Experiment gives LuF3 (Pnma) a density of 8.3 g/cm³. With PBEsol, we obtain for LuF3 in P-3m1 a lattice parameter a of 3.863 Å, a unit cell dimension c of 4.267 Å, a ρ_calc of 6.986 g/cc, an average nearest-neighbour interatomic distance of 2.206 Å and a minimum interatomic distance of 2.134 Å.
When bulk GaSe (P63/mmc) is measured, the smallest direct gap is 1.97 eV (powder, diffuse reflectance). Calculations on a 2D sheet of β-GaSe (2 layers) with PBE+D3(BJ) yield a calculated minimum direct energy gap of 1.565 eV.
With revPBE, we obtain for As_Co (q = 0) in CoAs₂ in P1̄, No. 2 (36-atom cell) a calculated gap between the highest occupied and lowest unoccupied levels of 0.052 eV.
Calculations on HfGeO4 in Cmmm with PBEsol yield a lattice parameter a of 6.499 Å, a length of lattice vector b of 6.627 Å, a unit cell dimension c of 3.043 Å, a ρ_calc of 7.984 g/cc, an average nearest-neighbour interatomic distance of 1.937 Å and a minimum interatomic distance of 1.891 Å.